We ran BEEF-vdW on InCu4Pd (#216) and found that its cell volume per atom is 14.4 Å3/atom.

When AlInAu2Se4 (#82) is calculated with r2SCAN+D4, the calculated bandgap energy is 0.00 eV.

We ran PET-OMat-S (machine-learned potential) on Ca6LaSr3Ba2 (#107) and found that its arithmetic mean of the Voigt and Reuss shear moduli is 7.69 GPa, its E_Hill is 19.42 GPa, its highest zone-center phonon frequency of the computed cell is 137.8 cm^-1, its ν_H is 0.263, its longitudinal wave speed c_L in a polycrystal is 3.001 km s⁻¹ and its shear sound speed (polycrystalline) is 1.703 km s⁻¹.

As measured, unstrained Ni2BaP2 (I4/mmm) has a band gap of 0 eV (a metal, no gap). When Ni2BaP2 (#139) (ε_biax = +3.6% in the (001) plane, all other strains zero) is calculated with r2SCAN, the calculated bandgap energy is 0.00 eV.

When CdRb2GeS4 (#82) is calculated with AM05, the m_h* (harmonic average over directions) is 1.134 m_e.

When Ni2CuTa4 (#65) is calculated with EAM (force field), the minimum optical phonon frequency ω_min at the Γ point (imaginary modes negative) is 69.74 cm^-1.

When IrTi3 (#71) is calculated with r2SCAN, the ρ is 8.951 g cm⁻³, the average nearest-neighbour interatomic distance is 2.672 Å, the length of lattice vector a is 3.074 Å, the unit cell dimension b is 4.440 Å, the length of lattice vector c is 9.131 Å and the mean distance d_avg of the 8 nearest atoms from the Ir site is 2.681 Å.

We ran MACE-MPA-0 (machine-learned potential) on Zn2CaO3 (#71) and found that its bulk elastic modulus is 123 GPa.

We ran PBEsol+SOC on Ag4PdRh (#47) and found that its N(E) within ~0.2 eV of E_F is 0.577 states/eV per atom, its maximum local spin moment is 0.471 μB and its largest orbital moment magnitude on any atom is 0.090 μB.

As measured, GaS (3R rhombohedral R-3m) has a highest zone-centre phonon of 362 cm⁻¹ (film, Raman). We ran PET-OMat-S+D3(BJ) (machine-learned potential) on gallium monosulfide (#166) (applied [11-20]–[0001] shear of +0.75%) (remark: without LO-TO splitting) and found that its highest-frequency Γ mode without LO–TO splitting is 357 cm^-1.

In the lab, unstrained ZnWO4 (wolframite, P2/c) shows a highest zone-centre phonon of 906.9 cm⁻¹ (highest Raman-active mode (Ag); infrared modes not listed, Raman spectroscopy). When zinc tungsten oxide (#13) (under uniaxial strain of -2% in the [010] direction) is calculated with HSE06 (remark: without LO-TO splitting), the highest-frequency Γ mode without LO–TO splitting is 931 cm^-1.

We ran r2SCAN on BiPb2Sr (#123) (remark: without LO-TO splitting) and found that its highest-frequency Γ mode without LO–TO splitting is 121 cm^-1.

When Mg2SiGeSb4 (I-4) is calculated with DD-RSH-CAM, the calculated bandgap energy is 1.04 eV.

When AgInTe2 (I-42d) is measured, the volume is 33.02 Å³/atom (diffraction). We ran PBEsol on chalcopyrite silver indium ditelluride and found that its cell volume per atom is 33.0 Å3/atom.

When TaLuSe4 (#13) is calculated with rev-vdW-DF2, the m_h* (harmonic average over directions) is 0.285 m_e.

We ran r2SCAN-L on Sn3S2Se (#123) (remark: doubtful: it includes the strain energy of another functional's geometry) and found that its formation energy per atom is -0.41 eV atom⁻¹.

When CdCaF4 (#141) is calculated with SevenNet-0 (machine-learned potential), the arithmetic mean of the Voigt and Reuss shear moduli is 24.23 GPa, the E_Hill is 66.29 GPa, the ν_H is 0.368, the longitudinal wave speed c_L in a polycrystal is 5.051 km s⁻¹, the shear sound speed (polycrystalline) is 2.308 km s⁻¹ and the Debye temperature (elastic) is 322.1 K.

We ran SevenNet-l3i5 (machine-learned potential) on LiK3O2 (#72) (remark: without LO-TO splitting) and found that its highest-frequency Γ mode without LO–TO splitting is 609 cm^-1.

We ran EAM (force field) on Al4Ta2Ti (#139) and found that its cell volume per atom is 18.2 Å3/atom.

We ran OFR2 on VInSe2 (#187) (applied [0001]–[1-100] shear of +1.5%) and found that its N(E) within ~0.2 eV of E_F is 0.545 states/eV per atom, its Fermi-surface average of v_F is 3.468 10⁵ m/s, its E(ε) − E(0) is 0.201 meV per atom and its stress in shear is 0.187 GPa.

When AgHg2BS4 (Pmn21) is calculated with r2SCAN, the cell volume per atom is 20.8 Å3/atom.

We ran r2SCAN on PtSi2 (Pnnm) and found that its cell volume per atom is 16.0 Å3/atom.

We ran PBEsol+SOC on wolframite-type nickel(II) molybdate (#13) (under uniaxial strain of +2.4% in the [100] direction) (remark: not the ground state) and found that its total magnetic moment per atom is 0.33 μB per atom.

When CsKAgSb (P21/m) is calculated with MACE-MPA-0 (machine-learned potential), the cell volume per atom is 39.2 Å3/atom.

We ran HSE06 on TiNbRuAl5 (P4/mmm) and found that its calculated bandgap energy is 0.00 eV.

When PtMnO3 (#148) is calculated with TASK, the calculated E_g^dir is 1.781 eV.

When Ga4NP2As (#121) is calculated with MS-B86bl, the calculated bandgap energy is 0.84 eV.

We ran HSE06+D3 on ZrSSe (#11) (under biaxial strain of +1.5% in the (100) plane) (remark: without LO-TO splitting) and found that its highest-frequency Γ mode without LO–TO splitting is 312 cm^-1.

We ran r2SCAN+rVV10 on AlCdAsO (#29) and found that its cell volume per atom is 18.6 Å3/atom.

As measured, unstrained RuV (Pm-3m) has a volume of 13.37 Å³/atom (diffraction). When B2 RuV (under uniaxial strain of +1.5% in the [111] direction) is calculated with LDA, the cell volume per atom is 12.9 Å3/atom.

We ran PBEsol on MgZn3Sc4 (#166) and found that its minimum optical phonon frequency ω_min at the Γ point (imaginary modes negative) is 85.26 cm^-1, its ρ_ab (phonon-limited, 300 K) is 41.82 μΩ-cm, its phonon-limited resistivity along the c axis at 300 K is 39.77 μΩ-cm, its λ is 0.281 and its conduction-electron mean free path at 300 K is 3.975 nm.

When K4AuCl3 (Pm-3m) is calculated with PET-MAD-S 1.6 (machine-learned potential), the minimum optical phonon frequency ω_min at the Γ point (imaginary modes negative) is 40.37 cm^-1.